crystal & space group & system & functional & remark & result & expt. \\
\hline
Hf3 Ir4 Ni4 Zr1 & Cm & - & AM05 & doubtful: it includes the strain energy of another functional's geometry & ΔE$_{f}$ -0.64 eV/atom & - \\
C5 Ge2 Si3 & Imm2 & atomically thin sheet, 1 monolayer & DFT (LDA) & - & average DOS within approximately ±0.2 eV of the Fermi level 0.129 states/eV per atom & - \\
Rh2Pt3 & I4/mmm & (110) surface, 3.9 Å film & DFT-r2SCAN & doubtful & average DOS within approximately ±0.2 eV of the Fermi level 1.478 states/eV per atom & - \\
Sn1 Te3 & P4/mmm & arsenic at the tin position (AsSn), 1 of 8 replaced & DFT-PBEsol & - & average DOS within approximately ±0.4 eV of the Fermi level 0.468 states/eV per atom & - \\
SrAuBi & P-6m2 & - & DFT-PBEsol & - & average DOS within approximately ±0.2 eV of the Fermi level 0.311 states/eV per atom; mean Fermi velocity ⟨v$_{F}$⟩ 4.009 10⁵ m/s & - \\
beta-GaSe & P63/mmc & V substituting for Ga, 1 in 16 & HSE06+D3(BJ) & - & computed widest gap in the density of states around E$_{F}$ 1.316 eV; computed HOMO-LUMO gap 1.316 eV; total spin moment per cell 2 μ_B; max. atomic spin moment m$_{s}$ 1.988 μ_B & undoped GaSe (P63/mmc): band gap = 2.0 eV \\
TaCo4Cu & F-43m & neutral Cu-on-Co antisite, 24-atom cell, from the pure elements & DFT-HSE06 & doubtful: it includes the strain energy of another functional's geometry & formation energy E$_{f}$ 0.28 eV & - \\
Ni2 P3 Ti4 & Amm2 & tantalum at the titanium position (TaTi) (site 1 of 3), 1 of 16 replaced & HISS & - & average DOS within approximately ±0.4 eV of the Fermi level 0.329 states/eV per atom & - \\
(110) Ag1 Bi1 Sr1 surface & F-43m & thickness t = 12.5 Å & optB88-vdW & doubtful: the gap is so narrow that the bands may be crossed or inverted & computed E$_{g}$ 0.12 eV & - \\
Ba1 Li1 P1 & P-6m2 & neutral lithium vacancy defect (VLi), relative to the pure elements, supercell of 54 atoms & DFT-r2SCAN & - & formation energy E$_{f}$ 1.80 eV & - \\
O5 V2 & P-1 & - & evGW0@PBEsol & - & computed E$_{g}$ 3.93 eV & O5 V2 (orthorhombic layered (Pmmn)): optical gap = 2.3 eV (single crystal, 300 K, transmission EELS) \\
Fe2 Ge2 Yb1 & I4/mmm & - & rVV10 & 4f moments left out & average DOS within approximately ±0.4 eV of the Fermi level 0.819 states/eV per atom; spin polarisation in the vicinity of the Fermi level -32.13 %; max. atomic spin moment m$_{s}$ 1.732 μ_B & - \\